Computed values

When WMoSe<sub>2</sub>S<sub>2</sub> (space group P-6m2) is calculated with DD-RSH-CAM with spin-orbit coupling, the theoretical bandgap energy is 1.3 eV. As measured, WMoSe2S2 (alloy, P63/mmc) has an optical gap of 1.74 eV (nanostructure, UV-Vis absorbance). When ordered W<sub>1.5</sub>Mo<sub>1.5</sub>Te<sub>4</sub> (space group R3) is calculated with r²SCAN, the magnetic moment is 0.0 μB/atom. We ran r²SCAN+U on LiNi<sub>16</sub>IrO<sub>18</sub> (space group Cm) and found that its D<sub>calc</sub> is 7.14 g/cc and its energy above the lowest-energy combination of other phases is 38 meV per atom. When NaY8Mn7O24 (space group P-1) is calculated with r²SCAN+U, the D<sub>calc</sub> is 5.55 g/cc and the N(E<sub>F</sub>) is 0.03 per eV per atom. When InAl3N4 (space group Pmn21) is calculated with r²SCAN, the K<sub>0</sub> is 192 GPa. When Cd(OH)F (cadmium hydroxide fluoride) (space group Pnma) is calculated with HSE06+D3, the mean atomic volume is 12 Å³/atom. When ilmenite-type sodium metaniobate (space group R-3) (ion: Na, by: vacancy, directions: 1) is calculated with a learned potential (on structures that it relaxed and DFT didn't), the ML-potential V_Na hopping barrier E<sub>mig</sub> for the easiest percolating pathway is 0.44 eV. When La16FeIr7O48 (space group P-1) is calculated with r²SCAN, the theoretical bandgap energy is 0.1 eV. We ran r²SCAN on the (111) surface of CaCl<sub>2</sub> (calcium dichloride) (space group Pa-3) and found that its ionization energy is 7.9 eV. When YPaAs3 (space group P4/nmm) is calculated with r²SCAN, the K<sub>0</sub> is 97 GPa. We ran r²SCAN on CaLaAlHfO6 (space group Pc) and found that its hole self-trapping energy is 0.56 eV and its ε<sub>STH</sub> − ε<sub>VBM</sub> is 1.57 eV. We ran r²SCAN on Mg<sub>8</sub>IrAu<sub>7</sub>Sn<sub>8</sub> (space group F-43m) and found that its formation enthalpy is -0.5 eV per atom. When BeS<sub>2</sub>O<sub>7</sub> (space group P-42<sub>1</sub>m) is calculated with r²SCAN+rVV10, the magnetic moment is 0.0 μB/atom. We ran r²SCAN+rVV10 on CuCrP<sub>2</sub>S<sub>6</sub> (copper chromium thiophosphate) (space group P2<sub>1</sub>/c) and found that its mean atomic volume is 20 Å³/atom. When CuCrP2S6 (Pc) is measured, the volume is 19.53 Å³/atom (diffraction). When LiTl<sub>2</sub>In<sub>3</sub>F<sub>12</sub> (space group C2) is calculated with r²SCAN+rVV10, the mean atomic volume is 18 Å³/atom. We ran r²SCAN on Sr4La2Co2TiO11 (space group Immm) and found that its maximum local magnetic moment is 2.26 μB, its μ_0M_s is 0.00 T and its energy advantage of parallel spin alignment over the best alternative arrangement is -57 meV per magnetic atom.